Simulation summary

Q: What does GGA-PBE give for Mn1 Ni3 O4 [P2/m] (+2% isotropic strain within the (001) plane)?
A: The net moment is 0.00 μB/atom.

Measurements on Cd0.5Zn0.5S0.5Se0.5 (wurtzite, P63mc) find a band gap of 2.45 eV (film, 300 K, optical transmission).
Q: What does HSE06@PBE give for Cd1 S1 Se1 Zn1 [Pmm2] (+1.5% isotropic strain within the (100) plane)?
A: The calculated smallest direct gap is 1.758 eV.

Q: What does GGA-PBEsol give for Ba1 O6 Pb1 Sn1 Sr1 [I-4] (remark: doubtful: it includes the strain energy of another functional's geometry)?
A: The energy of formation is -2.03 eV/atom.

Q: What does r²SCAN give for chalcopyrite CdSnAs2 [I-42d]?
A: The lowest optical phonon at the zone centre (negative if imaginary) is 44.60 cm⁻¹.

Q: What does LAK give for a nanosheet of Ge3 O9 Sb2 (uniaxial strain ε_yy = +0.5%, y in-plane and ⊥ shortest lattice vector)?
A: The electron affinity is 1.83 eV.

Task: estimate the GGA-PBE result for Na4 S4 Sn1 [P-421c] (ε_[110] = -1%, uniaxial).
Answer: hole mass (harmonic mean over directions) 1.035 m_e, energy relative to the unstrained cell 0.322 meV/atom and uniaxial stress, positive in tension -0.295 GPa

Q: What does MACE-MPA-0+D3(BJ) (machine-learned potential) give for Ge1 S5 Se3 Sn3 [Pm]?
A: The energy of formation is -0.42 eV/atom.

Task: estimate the SevenNet-l3i5 (machine-learned potential) result for Cd2 Hg3 Mg1 Se6 [P3m1].
Answer: energy of formation -0.51 eV/atom

Task: estimate the GGA-PBEsol result for As1 Nb2 P3 Ta2 [Pmm2] (ε_[100] = -1.2%, uniaxial).
Answer: volume 15.8 Å³/atom

Q: What does DFT-LDA give for As1 Ga2 In2 N3 [P3m1] (at 1 GPa) (remark: doubtful: the k-mesh, or the interpolation on it, may be too coarse)?
A: The density of states within about 0.2 eV of the Fermi level is 0.198 states/eV per atom.

Q: What does r²SCAN give for Ni3Au3Sn2 [R-3m] (-0.75% biaxial strain in the (11-20) plane)?
A: The density of states within about 0.2 eV of the Fermi level is 0.429 states/eV per atom, the energy relative to the unstrained cell is 0.339 meV/atom and the mean in-plane stress, positive in tension is -0.602 GPa.

Experimentally, Ni3Fe (Pm-3m) has an ordered moment of 2.97 μB (for Fe, neutron diffraction).
Task: estimate the GGA-PBE result for L12 Ni3Fe [Pm-3m].
Answer: density of states within about 0.2 eV of the Fermi level 0.731 states/eV per atom, spin polarisation near the Fermi level -57.71 % and largest spin moment on one atom 2.826 μB